Computed values

Compound & Symmetry & Case & Theory & Remark & Result & observed \\
\hline
In5AsSb4 & Imm2 & - & SevenNet-0+D3(BJ) (machine-learned potential) & - & formation enthalpy -0.06 eV/atom & - \\
Ta$_{6}$Co$_{8}$Zn$_{15}$ & No. 225 & - & DFT (PBE) & - & magnetic moment 0.00 Bohr magnetons per atom & - \\
CuBiTe$_{2}$ & No. 166 & - & DFT (LDA) & - & mean atomic volume 25.5 Å3/atom & - \\
PdInSn$_{2}$ & No. 164 & ε$_{biax}$ = -2.4% in the (10$\bar{1}$0) plane & PET-OMat-S (machine-learned potential) & - & mean atomic volume 24.6 Å3/atom & - \\
MnFeNi$_{6}$ & No. 123 & - & DFT (PBEsol) & - & magnetic moment 1.20 Bohr magnetons per atom & - \\
AlSe & C2/m & - & SevenNet-0+D3(BJ) (machine-learned potential) & - & lowest optical-branch frequency at the BZ center (negative for an imaginary mode) 91.99 1/cm & - \\
Mn2CoNiGe2 & P-6m2 & - & DFT (LDA) & - & magnetic moment 0.84 Bohr magnetons per atom & - \\
CuHgSBr & No. 51 & ε$_{biax}$ = +1% in the (100) plane & DFT (PBE) & - & strain energy 0.566 meV/atom; mean biaxial stress (tension positive) 0.397 GPa & - \\
gamma-MoNi$_{3}$ & - & sheared by +0.75% between the [010] and [001] axes & DFT (PBEsol) & - & electronic DOS in a window of about ±0.2 eV centered on the Fermi energy 0.780 states/eV per atom; strain energy 0.221 meV/atom; shear stress component 0.810 GPa & - \\
GaSe & No. 187 & - & r2SCAN+D3(BJ) & - & calculated direct band gap 1.446 eV & smallest direct gap = 2.03 eV (ε, single crystal, 300 K, from excitonic lineshape fit to absorption edge, E perpendicular to c, optical absorption) \\
FeCoGa$_{2}$ & No. 26 & - & vdW-DF-cx & - & magnetic moment 0.67 Bohr magnetons per atom & - \\
ZrTiC$_{2}$ & No. 123 & - & DFT (PBEsol) & - & mean atomic volume 11.4 Å3/atom & - \\
In$_{3}$As$_{2}$Sb & No. 8 & - & DFT (r2SCAN) & - & a-axis lattice constant 22.99 Å; unit cell dimension b 4.430 Å; unit cell dimension c 7.672 Å; ρ 5.553 g/cm3; average nearest-neighbor distance ⟨d$_{NN}$⟩ 2.675 Å; lattice angle β of the conventional cell 109.4 ° & - \\
SnGeO$_{4}$ & No. 31 & ε$_{biax}$ = +2% in the (010) plane & LAK & - & hole effective mass m$_{h}$* harmonically averaged over directions 1.710 mₑ & - \\
InGaS2 & - & sheet, -0.5% biaxial strain in its plane & RPBE & doubtful & hole effective mass m$_{h}$* harmonically averaged over directions 3.073 mₑ & - \\
TiCoNiSi$_{6}$ & No. 44 & - & SevenNet-l3i5 (machine-learned potential) & - & formation enthalpy -0.38 eV/atom & - \\
Ca$_{2}$Ru$_{2}$N$_{3}$F$_{3}$ & No. 42 & - & SCAN & - & calculated energy gap 0.00 eV & - \\
PdTe$_{2}$ & No. 164 & under 8 GPa & DFT (PBE) & - & mean atomic volume 23.3 Å3/atom & PdTe2 (P-3m1) at ambient pressure: volume = 23.90 Å³/atom (113 K, diffraction) \\
Ti$_{2}$NbN$_{3}$ & No. 12 & C2/m ordering, 44% unlike pairs & SevenNet-0 (machine-learned potential) & - & mean atomic volume 10.1 Å3/atom & - \\
AgGaSTe & No. 69 & under 1 GPa & DFT (PBEsol) & - & electronic DOS in a window of about ±0.2 eV centered on the Fermi energy 0.574 states/eV per atom & - \\
GeSi$_{2}$N$_{4}$ & No. 9 & - & DFT (PBEsol) & - & calculated energy gap 3.18 eV & - \\
CdZn$_{2}$Te$_{3}$ & No. 156 & - & r2SCAN+D3(BJ) & - & mean atomic volume 29.9 Å3/atom & - \\
NbMoS$_{2}$Se$_{2}$ & No. 156 & - & DFT (LDA) & doubtful: it includes the strain energy of another functional's geometry & formation enthalpy -0.98 eV/atom & - \\
CrBr3 & R-3 & - & rVV10 & - & magnetic moment 0.75 Bohr magnetons per atom & saturation moment per atom = 0.75 μB (layered rhombohedral, magnetization) \\